First-principles data

Crystal	Space group	System	Method	Remark	Volume per atom [Å3/atom]	measured
Ga5As3Sb2	R3m	at p = 2 GPa	PET-OMAD-S (machine-learned potential)	-	24.2	-
Si3GeC2	Cc	+2.4% biaxial strain parallel to (001)	DFT (r2SCAN)	-	13.8	-
NiAuMg2	P4/mmm	+1% biaxial strain parallel to (110)	revPBE	-	16.7	-
antifluorite K2ReBr6	Fm-3m	-	DFT (r2SCAN)	not the ground state	31.7	volume = 31.65 Å³/atom (diffraction)
Ba2TiSnO6	P4/mmm	-3% biaxial strain in the (110) plane	rigid-ion Morse (force field)	-	13.0	-
TiAl2N3	Pmmn	-	MACE-MPA-0 (machine-learned potential)	-	8.9	-
GaBP2	P-4m2	at p = 20 GPa	DFT (PBEsol)	-	13.6	-
NaY2Zn8In	Pmm2	-	PET-MAD-S 1.6 (machine-learned potential)	-	18.6	-
SiO2	P6_222	-3% [1-100] uniaxial strain	PET-OMAD-S (machine-learned potential)	-	13.7	unstrained SiO2 (P6222): volume = 13.23 Å³/atom (diffraction)
NaSi2N3	Cmc2_1	-1.6% [010] uniaxial strain	PET-OMAD-S (machine-learned potential)	-	10.5	unstrained NaSi2N3 (Cmc21): volume = 10.59 Å³/atom (293 K, diffraction)
Li3Ag3F5Br	P3m1	-	DFT (LDA)	-	11.6	-
gamma-P3N5	Imm2	-	WC	-	9.4	volume = 9.25 Å³/atom (diffraction)
CaIrO3	Cmcm	-0.5% biaxial strain parallel to (001)	DFT (PBE)	-	11.5	unstrained CaIrO3 (Cmcm): volume = 11.31 Å³/atom (293 K, diffraction)
Sn2CO6	C222	-	DFT (PBE)	-	16.8	-
InAl2	I4/mmm	-	PET-OMAD-S (machine-learned potential)	-	19.4	-
Sc3Nb3Bi2	Amm2	at p = 2 GPa	DFT (PBE)	-	20.8	-
K4Br3Cl	Pm-3m	-	PBEsol+D3	-	33.6	-
W4S3Se4Te	P3m1	at p = 2 GPa	rev-vdW-DF2	-	19.4	-
Sc4Al3N7	Immm	-	MACE-MPA-0 (machine-learned potential)	-	10.3	-
NaFeMo2O8	C2/c	-	PBE+U	-	15.6	-
WMoO6	P4cc	-0.8% biaxial strain in the (001) plane	DFT (PBEsol)	-	13.3	-
Mo4S6SeTe	Pm	-	GFN1-xTB (tight binding)	doubtful: it relaxed to a cell whose proportions differ from the given one's by over 8%	18.3	-
LiBiO3	R-3	-	SevenNet-l3i5 (machine-learned potential)	-	13.1	-
Ta2W3C2N3	Pm	-	AM05	-	10.4	-
SnGeSi2P4	I-4	-	DFT (PBEsol)	-	19.4	-
Nb3WC4	Pm-3m	-	MACE-MPA-0 (machine-learned potential)	-	11.2	-
SbAlNP	R3m	-	DFT (PBE)	-	18.8	-
MoReS2Te2	P3m1	+1% biaxial strain parallel to (0001)	PBE+D3(BJ)	-	20.4	-
NbTaAl10	P312	-	DFT (PBE)	-	16.3	-
TiTaC2	P2/m	+0.75% uniaxial strain along [001]	DFT (r2SCAN)	-	10.7	-
ZrSi2O6	C222	-	DFT (r2SCAN)	-	17.1	-
TaVC2	P4/mmm	at 5 GPa	PET-OMat-S (machine-learned potential)	-	10.1	-